Simulation summary

Hg₄SSe₃ (#12)
functional: PBEsol
volume: 22.3 Å³/atom

Pb₂IrLa (#63)
functional: r2SCAN
volume: 27.1 Å³/atom

rock salt SnSe, at 2 GPa
functional: PBEsol
volume: 25.4 Å³/atom
experimental value: SnSe (Fm-3m) at ambient pressure: volume 27.27 Å³/atom (diffraction)

Fe2Co2Pd5Au3 (Cm)
functional: PET-OMat-S (machine-learned potential)
volume: 14.9 Å³/atom

Hg₅MgSeTe₅ (#156), -1.5% uniaxial strain along [1-100]
functional: PBEsol
volume: 33.1 Å³/atom

NiAs-type ScTe
functional: MS2
volume: 25.2 Å³/atom

Sn₂Si₁₁C (#44)
functional: PET-OMat-S (machine-learned potential)
volume: 20.5 Å³/atom

CrNi8 (I4/mmm)
functional: MEAM (force field)
volume: 11.0 Å³/atom

AgMn₄C₂As (#187)
functional: r2SCAN+rVV10
volume: 11.7 Å³/atom

Ni₂RuMgC (#123)
functional: PBEsol
volume: 11.4 Å³/atom

In3AlSb4 (P2/m)
functional: r2SCAN
volume: 27.1 Å³/atom

Ba2PtCu (R3m)
functional: HISS
volume: 38.1 Å³/atom